Simulation summary

r2SCAN run on intermetallic Rh4CoAl5 [P4/mmm, tetragonal] finished: magnetic moment = 0.1 μB/atom
DD-r²SCANH run on sodium gold zirconium telluride (NaAu3ZrTe4) [P-42m, tetragonal], -3.6% (100) biaxial strain, out-of-plane dimension fixed finished: calculated smallest direct gap = 1.540 eV
TASK run on C20H10Br8O4 [P-1, triclinic] finished: calculated smallest direct gap = 2.633 eV
r2SCAN run on Zr5TaSi4 [P4/m], +2.4% biaxial strain in the (001) plane, other dimensions held finished: mean distance to the nearest neighbour = 2.671 Å, shortest distance from Si to its first shell of neighbours = 2.499 Å, longest distance from Si to its first shell of neighbours = 2.891 Å
MACE-MPA-0 (machine-learned potential) run on Ba3NbO5 [Immm] finished: formation energy = -2.7 eV/atom
HSE06 run on triclinic CaGe2O5, pressurized to 12 GPa finished: volume = 11 Å³/atom [measured: CaGe2O5 (P-1) at ambient pressure: volume = 11.35 Å³/atom (diffraction)]
PET-OMat-S (machine-learned potential) run on intermetallic Ni2Pd2Sn3 [Amm2, orthorhombic] finished: volume = 18 Å³/atom
HSE06 run on Cs2AlH5 [P4/mmm] finished: calculated band gap = 3.2 eV